Simulation summary

Compound & Space group & Case & Functional & Theoretical electronic band gap [eV] & experiment \\
\hline
(100)-oriented InAlP$_2$ surface & Pmn2$_1$ & 8.0-Å-thick slab & HSE06 hybrid DFT & 2.7 & Al0.5In0.5P (alloy, F-43m): smallest direct gap 2.61 eV (film, 6e+17 carriers per cm³, p-type cladding layer in laser structure, photoreflectance) \\
(11$\bar{2}$0)-oriented HfSiC$_2$ surface & P3m1 & 8.3-Å-thick slab & GGA-PBE & 0.7 & - \\
zinc-blende BP & F-43m & - & r²SCAN+rVV10 & 1.4 & band gap 2.1 eV \\
α-LiAlO2 & R-3m & (11-20) surface, 11.2 Å film & PBE+D3(BJ) & 3.7 & - \\
(11$\bar{2}$0)-oriented InAlPAs surface & R3m & 8.2-Å-thick slab & HSE06@PBE & 2.0 & - \\
La2Sb & I4/mmm & (100) surface, 9.1 Å film & GGA-PBE & 0.0 & bulk La2Sb (I4/mmm): band gap 0 eV (a metal, no gap) \\
GaAl2Sb3 & P3m1 & (11-20) surface, 8.8 Å film & PBE0@PBE & 1.9 & - \\
(010)-oriented SnS surface & Pnma & 6.0-Å-thick slab & GGA-PBEsol & 0.7 & bulk SnS (herzenbergite, Pnma): band gap 1.1 eV (indirect) \\